{"formula": "La3HfBi5", "sg": "P6_3/mcm", "case": "lead substituting for bismuth (PbBi) (7-fold site), 5% Pb-doped", "xc": "DFT-r2SCAN", "remark": "doubtful: differences from other cells or methods may come from unequal k-meshes, smearings or other settings", "avg. dopant–NN distance (7 neighbors) [angstrom]": 3.322}
{"formula": "Pb6SSe4Te", "sg": "P1", "case": "neutral lithium in an interstitial position (Li_i), 36-atom cell, chemical potentials of the pure elements", "xc": "DFT-r2SCAN", "remark": "doubtful", "defect formation energy [eV]": -0.54}
{"formula": "Sc3PtGa5", "sg": "P-62m", "case": "neutral scandium vacancy (VSc), 27-atom cell, chemical potentials of the pure elements", "xc": "PET-OMat-S (machine-learned potential)", "defect formation energy [eV]": 2.83}
{"formula": "La2Ir2Cu", "sg": "Immm", "case": "(1 0 0) surface plane, 6.4 Å thin film", "xc": "BEEF-vdW", "remark": "doubtful", "electronic DOS in a window of about ±0.2 eV centered on the Fermi energy [states/eV per atom]": 0.773}
{"formula": "InTeS2", "sg": "R-3m", "case": "(11-20) surface, 5.7 Å film", "xc": "SevenNet-l3i5 (machine-learned potential)", "E_surf [J/m2]": 0.23}
{"formula": "Ba8AuIn2", "sg": "C2/m", "case": "(0 0 1) surface plane, 22.7 Å thin film", "xc": "GAM", "remark": "doubtful: it includes the strain energy of another functional's geometry", "E_surf [J/m2]": 0.60}
{"formula": "4H-SnS2", "case": "lutetium substituting for tin (LuSn), 1 of 8 replaced", "experimental value": "undoped SnS2 (4-layer polytype, P63mc): band gap 2.22 eV (optical absorption)", "xc": "DFT (LDA)", "calculated largest gap near EF [eV]": 0.658, "calculated energy of the lowest unoccupied state relative to the highest occupied state [eV]": 0.000}
{"formula": "Co2Ni2GeSi3", "sg": "Fmm2", "case": "(1 1 0) surface plane, 11.0 Å thin film", "xc": "DFT-r2SCAN", "remark": "doubtful", "spin polarisation of the electronic states near the Fermi level [%]": -24.31}
{"formula": "In3GaAl4Sb8", "sg": "Pm", "xc": "MGGAC", "calculated largest gap near EF [eV]": 1.363, "calculated energy of the lowest unoccupied state relative to the highest occupied state [eV]": 1.363}
{"formula": "Ga3AlSiO8", "sg": "Cm", "case": "sulfur substituting for oxygen (SO) (site 2 of 8), 1 of 16 replaced", "xc": "AM05", "remark": "doubtful: it includes the strain energy of another functional's geometry", "ΔE_sub [eV]": 4.34}
{"formula": "Ti2CoAl", "sg": "Cm", "case": "tantalum substituting for titanium (TaTi) (3-fold site), 1 of 18 replaced", "xc": "DFT-PBEsol", "electronic DOS in a window of about ±0.4 eV centered on the Fermi energy [states/eV per atom]": 1.027, "cell spin magnetic moment [μB]": 0.000, "largest atomic spin magnetic moment [μB]": 0.000}
{"formula": "Y2Ni4ZnAs3", "sg": "C222", "case": "Co substituting for Ni (site 2 of 3), 1 in 12", "xc": "DFT-PBEsol", "ΔE_sub [eV]": 0.31}
{"formula": "MnAu2", "sg": "Pnma", "case": "zinc substituting for manganese (ZnMn), 1 of 8 replaced", "xc": "DFT-PBEsol", "electronic DOS in a window of about ±0.4 eV centered on the Fermi energy [states/eV per atom]": 0.514, "spin polarisation of the electronic states near the Fermi level [%]": -5.15, "cell spin magnetic moment [μB]": 4, "largest atomic spin magnetic moment [μB]": 3.965}
{"formula": "Ta3TiVC5", "sg": "R3m", "case": "neutral V vacancy, 40-atom cell", "xc": "DFT-r2SCAN", "electronic DOS in a window of about ±0.4 eV centered on the Fermi energy [states/eV per atom]": 0.307}
{"formula": "L12 TiCo3", "case": "germanium substituting for cobalt (GeCo), 1 of 24 replaced", "xc": "DFT-PBEsol", "remark": "doubtful", "ΔE_sub [eV]": -1.30}
{"formula": "Sr2Ti2Bi2OF2", "sg": "I4/mmm", "case": "(1 0 0) surface plane, 6.1 Å thin film", "xc": "r2SCAN+SOC", "E_surf [J/m2]": 0.93}
{"formula": "VCo2Pt", "sg": "P4/mmm", "case": "manganese substituting for cobalt (Mn_Co), 1 of 16 replaced", "xc": "DFT-r2SCAN", "remark": "doubtful", "unit cell dimension a [angstrom]": 3.691, "cell parameter along the c axis [angstrom]": 3.683, "avg. dopant–NN distance (12 neighbors) [angstrom]": 2.642, "relative change in volume per atom [%]": 1.058}
{"formula": "Y2NiZn", "sg": "Fm-3m", "case": "Pt substituting for Ni, 1 in 8", "xc": "DFT-HSE06", "electronic DOS in a window of about ±0.4 eV centered on the Fermi energy [states/eV per atom]": 0.535}
{"formula": "Ti3WAl2C2", "sg": "P3m1", "case": "(11-20) surface plane, 6.0 Å thin film", "xc": "DFT-PBEsol", "electronic DOS in a window of about ±0.2 eV centered on the Fermi energy [states/eV per atom]": 0.629}
{"formula": "Al3Ga3As2Sb4", "sg": "C222", "xc": "DFT-r2SCAN", "density ρ [g cm⁻³]": 5.872, "mean nearest-neighbour distance [angstrom]": 2.702, "unit cell dimension a [angstrom]": 3.102, "b lattice parameter [angstrom]": 22.49, "cell parameter along the c axis [angstrom]": 7.518, "Al–neighbour distance averaged over the 6 closest atoms [angstrom]": 2.849}
{"formula": "Pd5AuIn2", "sg": "I4/mmm", "case": "neutral indium-on-palladium antisite defect (InPd) (next to 4 In and 8 Pd), 32-atom cell, chemical potentials of the pure elements", "xc": "DFT-HSE06", "remark": "doubtful: it includes the strain energy of another functional's geometry", "defect formation energy [eV]": -0.90}
{"formula": "BiSF", "sg": "Pnma", "case": "neutral hydrogen in an interstitial position (H_i), 24-atom cell, chemical potentials of the pure elements", "xc": "rVV10", "defect formation energy [eV]": 1.28}
{"formula": "Y3GeTe2", "sg": "Immm", "case": "neutral Y vacancy (site 1 of 2), 30-atom cell, from the pure elements", "xc": "MACE-MPA-0 (machine-learned potential)", "defect formation energy [eV]": 2.12}
{"formula": "Zr3IrGa5", "sg": "P-62m", "xc": "DFT-PBEsol", "remark": "without LO-TO splitting", "highest phonon wavenumber at q = 0 (without LO–TO splitting) [cm-1]": 236}